Calculated properties

barium calcium phosphide (BaCa₂P₂) (space group I4/mmm, No. 139) | DFT-r2SCAN | ρ: 3.05 g/cm3 | formation energy with respect to competing phases: 204 meV atom⁻¹ | energy of cohesion: 3.75 eV atom⁻¹
Ba2TeS3 (space group Pmc21) | r²SCAN+rVV10 | ρ: 4.62 g/cm3 | formation energy with respect to competing phases: 88 meV atom⁻¹ | energy of cohesion: 4.29 eV atom⁻¹
lutetium copper ruthenium oxide (Lu₂CuRuO₆) (space group P2₁/c, No. 14) | DFT-HSE06 | calculated band gap: 2.1 eV
Ni-Al compound Ni₂Al (space group Pnma, No. 62) | DFT-r2SCAN | atomic volume: 11 Å³/atom
manganese cobalt germanide (Mn₅Co₈Ge₃) (space group I4/mmm, No. 139) | DFT-r2SCAN | atomic volume: 11 Å³/atom
potassium copper hydride (KCuH₂) (space group I4/mcm, No. 140) | r²SCAN+rVV10 | magnetic moment: 0.0 Bohr magnetons per atom
AlPO4 (space group C2) | DFT-r2SCAN | ρ: 1.43 g/cm3 | formation energy with respect to competing phases: 26 meV atom⁻¹ | energy of cohesion: 5.89 eV atom⁻¹ [lab value: AlPO4 (phase not stated): density = 2618 kg/m³ (single crystal)]
zirconium osmium iridium chloride (Zr₄OsIr₂Cl₂) (space group P-4m2, No. 115) | DFT-PBE | formation energy: -1.0 eV atom⁻¹
Ca-Pd-Ga compound CaPd₃Ga₂ (space group P6/mmm, No. 191) | DFT-r2SCAN | ρ: 7.76 g/cm3 | energy of cohesion: 4.15 eV atom⁻¹ | Fermi-level density of states: 0.21 per eV per atom
Ge(NH3)Br2 (space group P21/m) | DFT-HSE06 | calculated Eg (direct): 4.27 eV
vanadium rhenium gallium carbide (V₄ReGaC₄) (space group P-6m2, No. 187) | DFT-r2SCAN | formation energy: -0.5 eV atom⁻¹
beta-NaFeO2-type ZnGeN₂ | DFT-HSE06 | atomic volume: 11 Å³/atom [lab value: volume = 11.40 Å³/atom (diffraction)]
lithium vanadium oxide (Li₃V₃O₈) (space group C2, No. 5), nonmagnetic calculation | DFT-r2SCAN | formation energy: -2.5 eV atom⁻¹
scandium manganese iron phosphide (ScMn₃Fe₃P₄) (space group P-6m2, No. 187) | DFT-r2SCAN | ρ: 6.11 g/cm3 | energy of cohesion: 4.42 eV atom⁻¹ | Fermi-level density of states: 0.32 per eV per atom
rhombohedral BiI3 (space group R-3) | HSE06+D3 | atomic volume: 40 Å³/atom [lab value: volume = 42.23 Å³/atom (diffraction)]
manganese iron chloride (MnFeCl₆) (space group P3₁, No. 144) | r²SCAN+U+rVV10 | formation energy: -1.1 eV atom⁻¹
LuMn₂Si₂C (space group P4/mmm, No. 123) | DFT-r2SCAN | maximum local magnetic moment: 2.08 μB | spontaneous magnetization: 0.00 T | abs(P(EF)): 0.0 % | magnetic energy difference ΔE = E_other − EFM (lowest-energy other order): -95 meV per magnetic atom
BaB₂S₂O₁₀ (space group P3₂21, No. 154) | DFT-r2SCAN | calculated Eg (direct): 6.68 eV
V-Co-Ir-Ga compound V₂Co₃IrGa₂ (space group P-4m2, No. 115) | DFT-PBE | magnetic moment: 0.5 Bohr magnetons per atom
Na2Au3Cd14 (space group R-3m) | DFT-PBE | ρ: 8.43 g/cm3 | formation energy with respect to competing phases: 16 meV atom⁻¹ | energy of cohesion: 1.27 eV atom⁻¹ | Fermi-level density of states: 0.33 per eV per atom
Li2CaBeF6 (space group Cmc21) | DFT-r2SCAN | calculated band gap: 8.5 eV
NaAgBr2 (space group P4/mmm) | DFT-r2SCAN | atomic volume: 25 Å³/atom
FeSi₂S₅ (space group C222₁, No. 20) | DFT-r2SCAN | magnetic moment: 0.0 Bohr magnetons per atom
manganese indium boride (Mn₃InB) (space group Pm-3m, No. 221) | DFT-r2SCAN | calculated band gap: 0.0 eV